Computed values

BiSbSTe2 (space group No. 160), two-dimensional structure, 3-layer slab | PBE+D3(BJ) (remark: doubtful: the gap is so narrow that the bands may be crossed or inverted) | theoretical band gap 0.03 eV
AlTaO4 (110) (space group No. 109), d_slab = 4.6 Å | HSE06@PBE | ionization potential 9.23 eV
BN (space group No. 187), two-dimensional structure, 1 layer thick | PBE0 | theoretical smallest direct gap 6.824 eV [experimental value: BN (hexagonal (layered), P63/mmc): smallest direct gap = 6.42 eV (film, 300 K, photocurrent excitation spectroscopy)]
InGa2As3 (space group No. 1), neutral gallium vacancy defect (site 3 of 4), supercell of 24 atoms | LDA | mean outward shift of the defect site's first shell of neighbours -0.283 Å | largest shift of a host atom 0.389 Å
TaAl4 (space group C2/m) | WC | density of states within about 0.4 eV of the Fermi level 0.509 states/eV per atom
A15 Nb3Ga (space group No. 223) | PW91 | density of states within about 0.4 eV of the Fermi level 1.267 states/eV per atom
FeCl3, two-dimensional structure | PBE | largest spin moment on one atom 3.788 μB
Mg3O2Se (space group P-3m1), (11-20) surface, 8.3 Å film | SevenNet-l3i5 (machine-learned potential) | surface energy 0.40 J/m2
Ca2AuN (space group P21/m), neutral Ca vacancy (4-fold site), 32-atom cell, from the pure elements | vdW-DF-C09 (remark: doubtful: it includes the strain energy of another functional's geometry) | formation energy 5.08 eV
PbGe2C (space group P-6m2), (11-20) surface, 3.9 Å film | PBE | work function 4.30 eV
ringwoodite (Mg2SiO4), gallium substitutional on silicon, doped with 25% gallium | HSE06 | theoretical widest gap near the Fermi level 5.615 eV | theoretical gap between filled and empty levels 0.000 eV | net spin moment of the cell 1 μB | largest spin moment on one atom 0.199 μB [experimental value: undoped Mg2SiO4 (forsterite, Pnma): optical gap = 7.5 eV (single crystal, onset of absorption, possibly excitonic, band gap may be higher, optical transmission)]
delafossite CuInO2, neutral oxygen interstitial, supercell of 28 atoms | PBEsol | largest shift of a host atom 0.256 Å